Zr2FeSe2S2 (Cm), +1% equibiaxial strain in (001), other strain components zero | DFT-LDA | highest spin moment of any atom: 2.455 μB
B20 MnSi, -1.5% equibiaxial strain in (001) | GGA-PBEsol | near-Fermi-level density of states (DOS, window half-width ≈ 0.2 eV): 0.725 states/eV per atom | spin polarization around the Fermi energy: -27.11 % | highest spin moment of any atom: 0.838 μB | strain energy: 7.577 meV atom⁻¹ | average of the two in-plane principal stresses (tension taken as positive): -7.394 GPa; vs observed: unstrained MnSi (B20, P213): ordered moment 0.4 μB (for Mn, approximate, helical ordered state)
W3AlC2 (P63/mmc) | GGA-PBE | volume per atom: 12.6 Å³/atom
rutile GeO2 (P42/mnm), at a pressure of 8 GPa | HSE06@PBE | calculated band gap: 4.19 eV; vs observed: GeO2 (rutile, P42/mnm) at ambient pressure: band gap 4.68 eV (10 K, optical absorption)
MgCuAl4O8 (magnesium copper aluminum oxide) (F-43m) | GGA-PBEsol | mass density: 4.044 g/cc | mean nearest-neighbour (NN) spacing: 1.922 Å | a-axis lattice constant: 8.102 Å | mean distance between the copper site and the 4 closest atoms: 1.952 Å
RuO2 (ruthenium oxide) (P42/mnm), at a pressure of 4.5 GPa | GGA-PBE | volume per atom: 10.5 Å³/atom; vs observed: RuO2 (P42/mnm) at ambient pressure: volume 10.45 Å³/atom (diffraction)
intermetallic PdAu3Ag (P3m1) | PET-OMat-S (machine-learned potential) | formation energy: 0.09 eV per atom
SrFeCO2 (P4/mmm), -0.75% uniaxial strain along [001] | GGA-PBEsol | net magnetic moment μ: 0.35 μ_B/atom
intermetallic RuCu2 (Fm-3m) | GGA-PBE | lowest q = 0 optical phonon frequency ν_opt (minus sign if imaginary): 163.8 cm⁻¹
Na2CdSiO4 (C2221) | MACE-MPA-0 (machine-learned potential) | lowest q = 0 optical phonon frequency ν_opt (minus sign if imaginary): 46.20 cm⁻¹
Al2NP (R3m), +3% biaxial strain in the (0001) plane | DFT-LDA (remark: without LO-TO splitting) | highest optical phonon frequency at Γ: 649 cm⁻¹
intermetallic W6CoCu (Pm-3) | WC | calculated band gap: 0.00 eV
AlBN2 (P3m1), -0.8% biaxial strain in the (0001) plane | SevenNet-l3i5 (machine-learned potential) | volume per atom: 8.2 Å³/atom
MgAuN (F-43m) | DFT-LDA | calculated band gap: 0.00 eV
SnSe (tin selenide), sheet | PW91 | orientationally averaged effective hole mass (harmonic average): 0.142 mₑ
CdZn3O4 (cadmium zinc oxide) (Cm), at a pressure of 12 GPa | RPBE | calculated smallest valence-to-conduction band gap at the same k-point: 0.461 eV; vs observed: CdZn3O4 (alloy, P63mc): band gap 2.46 eV (film, near-band-edge luminescence)
Cs2AuInBr6 (cesium gold indium bromide) (Fm-3m), at a pressure of 1.5 GPa | GGA-PBE | near-Fermi-level density of states (DOS, window half-width ≈ 0.2 eV): 0.161 states/eV per atom
Zr3Al (Pm-3n), on the lattice of Nb3Al | AM05 | calculated band gap: 0.00 eV; vs observed: unstrained Zr3Al (Pm-3m): band gap 0 eV (a metal, no gap)
RuTiSi4 (ruthenium titanium silicide) (R-3m) | GGA-PBE | near-Fermi-level density of states (DOS, window half-width ≈ 0.2 eV): 0.377 states/eV per atom
PtPdNi2Si4 (platinum palladium nickel silicide) (Pm), +0.75% [010] uniaxial strain | GGA-PBEsol | volume per atom: 13.3 Å³/atom
Sr3HfSnO7 (strontium hafnium tin oxide) (I4mm), +2.25% equibiaxial strain in (001), other strain components zero | revPBE | orientationally averaged effective hole mass (harmonic average): 1.408 mₑ
Ba2LaNbO6 (barium lanthanum niobium oxide) (Fm-3m) | GGA-PBE | polycrystalline shear modulus in the Voigt-Reuss-Hill approximation: 44.14 GPa | modulus of elasticity (Hill average): 118.2 GPa | elastic tensor component C11: 237.4 GPa | elastic tensor component C12: 65.28 GPa | elastic tensor component C44: 27.25 GPa
WZ AlAs | r²SCAN | mass density: 3.699 g/cc | mean nearest-neighbour (NN) spacing: 2.456 Å | a-axis lattice constant: 4.005 Å | cell parameter along the c axis: 6.587 Å | mean distance between the aluminum site and the 4 closest atoms: 2.458 Å; vs observed: AlAs (zincblende, F-43m): density 3.76 g/cm³ (calculated from lattice parameter)
AlB4N5 (Cm), at a pressure of 4 GPa | DFT-LDA | volume per atom: 8.2 Å³/atom